DFT results

Sn3S5Se (P3m1), +2% uniaxial strain along [11-20], other dimensions held / PBE+D3(BJ) / theoretical lowest direct bandgap 1.098 eV
CoPd (Pm), +2.25% shear strain between [001] and [010] / DFT-PBE / magnetic moment per atom 1.07 μB/atom [measured: unstrained CoPd (phase not stated): saturation moment per atom 1.16 μB]
Cd7S6Se (R3m) / SevenNet-l3i5 (machine-learned potential) / mean atomic volume 26.7 Å^3/atom
WSeTe, sheet, +1.2% biaxial strain in its plane / DFT-r2SCAN / ionization potential 5.04 eV
Ni11Ge2Te4 (P4mm, tetragonal), at 8 GPa / rVV10 / ΔV/V0 -7.884 %
LuScO3 (P3m1, trigonal) / DFT-PBEsol (remark: without LO-TO splitting) / maximum zone-center phonon frequency (no LO-TO splitting) 545 1/cm
FeCl2 (C2/m, monoclinic) / rev-vdW-DF2 (remark: not the ground state) / smallest first-neighbour distance of chlorine 2.449 Å / maximum distance from Cl to its first-shell neighbors 2.460 Å
C49 HfSi2 (Cmcm) / DFT-r2SCAN / lattice constant a 3.659 Å / b lattice parameter 14.59 Å / unit-cell parameter c 3.640 Å / theoretical density 8.024 g/cm3 / mean nearest-neighbour (NN) spacing 2.555 Å / shortest interatomic distance involving Hf 2.692 Å [measured: a = 3.672, b = 14.57, c = 3.641 Å (diffraction, on the paper's own axes), density 7.98 g/cm³ (theoretical (fully dense))]
ordered K0.5Rb0.5MnF3 (Fm-3m, cubic), +0.75% biaxial strain in the (001) plane / DFT-PBE / magnetic moment per atom 0.00 μB/atom
rock-salt ZnO (Fm-3m) / MACE-MPA-0+D3(BJ) (machine-learned potential) / ΔHf -1.48 eV/atom [measured: ZnO (P63mc): formation enthalpy -348.28 kJ/mol (298.15 K)]
Nb3Se4S2, sheet / DFT-r2SCAN / theoretical bandgap 0.00 eV
LaZnPO (P4/nmm, tetragonal), -0.5% biaxial strain in the (100) plane / DFT-PBE / effective mass of electrons 0.25 mₑ